DFT results

Formula  Symmetry  System  Functional  Remark  Result  experiment
cubic zirconium dioxide  -  -  PBEsol  doubtful  volume per atom 10.8 Å3/atom  volume = 10.99 Å³/atom (diffraction)
OP2Si2  Cmc2_1, orthorhombic  -  PBEsol  -  m_e* 0.42 mₑ  -
N5Nb3Ru2  R-3m, rhombohedral  -  PBEsol  doubtful: it includes the strain energy of another functional's geometry  ΔH_f -0.74 eV per atom  -
silicon diselenide  P3_121, trigonal  -0.5% biaxial strain in the (0001) plane  PET-OMat-S+D3(BJ) (machine-learned potential)  without LO-TO splitting  maximum zone-center phonon frequency (no LO-TO splitting) 432 cm⁻¹  unstrained SiSe2 (bulk chain structure of edge-sharing tetrahedra, Ibam): highest zone-centre phonon = 515 cm⁻¹ (Raman)
YCuOS  Pmm2  +0.8% biaxial strain in the (001) plane  r2SCAN  -  energy relative to the unstrained structure 1.210 meV per atom; mean in-plane stress σ_∥ (positive = tensile) 1.558 GPa  -
CuGaOS  P3m1, trigonal  -  SevenNet-l3i5 (machine-learned potential)  -  incompressibility 71 GPa  -
CNb2Si  R-3m, rhombohedral  -  RPBE  -  DOS within ~0.2 eV of E_F 0.678 states/eV per atom; avg. Fermi velocity v_F 4.704 10⁵ m/s  -
Pb3Si3N8  R3  -  B3LYP  -  calculated smallest valence-to-conduction band gap at the same k-point 1.881 eV  -